DFT-HSE06 gives the (101) ZnPr2BaO5 surface (space group I4/mcm) (top layer a half-occupied layer of O, then Pr, from the bulk band edges) (remark: 4f levels left out) a conduction band minimum below the vacuum level of 1.6 eV. DFT-r2SCAN gives a neutral W monovacancy in W2Ba3O9 (space group R-3c) (W-rich chemical potentials) a net magnetic moment change Δμ of 0.0 Bohr magnetons. r²SCAN with HSE06 band edges predicts that a Ga monovacancy in GaScMgO4 (space group Imma) has a full width at half maximum of the emission band at room temperature for electron capture at charge -2 of 0.72 eV. DFT-HSE06 gives a vanadium atom occupying a Ho lattice site in Ho2Si4CN6 (space group P21/c) (4e site (0.16, 0.09, 0.42)) (remark: 4f levels left out) a (+/2+) double donor level above the valence band of 0.10 eV, a (+/2+) double donor level below the conduction band of 4.32 eV, a (0/+) donor level above the valence band of 0.79 eV, a donor ionization energy (0/+) of 3.64 eV, an acceptor ionization energy (-/0) of 2.19 eV and a (-/0) acceptor level below the conduction band of 2.24 eV. r²SCAN+rVV10 gives the (20-1) surface of Zr2Te (space group C2/m) (ending in Te over Zr and Zr) a γ_surf of 1.2 J/m2. r²SCAN+rVV10 with HSE06 band edges gives interstitial H in CsTmZnSe3 (space group Cmcm) (in the growth that favours it most) an E_form at the VBM (q = +1) of 0.59 eV, an E_form at the VBM (q = 0) of 2.70 eV and an E_form at the VBM (q = -1) of 3.96 eV. r²SCAN+rVV10 with HSE06 band edges predicts that antisite Zn on the Cd sublattice in ZnCdTe2 (space group Cm) (2a site at x = 0, y = 0, z = 0, growth conditions giving the lowest defect formation energy) has a defect formation energy with E_F halfway between the VBM and CBM of 0.03 eV. DFT-HSE06 gives the (100) MgN3H13B2 surface (space group P21/c) (top layer a half-occupied layer of H, then a half-occupied layer of H, N, a half-occupied layer of H and B, from the bulk band edges) a VBM depth below vacuum of 6.0 eV. DFT-HSE06 gives the (10-1) In2Ba2O5 surface (space group C2/c) (top layer In2O3, then Ba2O2, from the bulk band edges) a conduction band minimum below the vacuum level of 4.1 eV. DFT-r2SCAN gives Han blue (CuBaSi4O10) a V/N of 14 A^3/atom. In experiments on CuBaSi4O10 (P4/ncc), the volume is 13.98 Å³/atom (diffraction). r²SCAN+rVV10 with HSE06 band edges gives S vacancy in Cd4Te3S (space group Pmm2) a (0/2+) transition level above the valence band of 0.60 eV and a (0/2+) transition level below the conduction band of 0.75 eV. RPA+ on HSE06's orbitals predicts that F migration by the vacancy mechanism in Al2O3 (corundum, on O's site, paired with a vacancy of O, charge +3) (remark: The guest and the vacancy have formal charges of one sign, so they may repel, and be kept together only by the definition; this method missed its lab check) has an activation energy for 3D migration of 1.58 eV.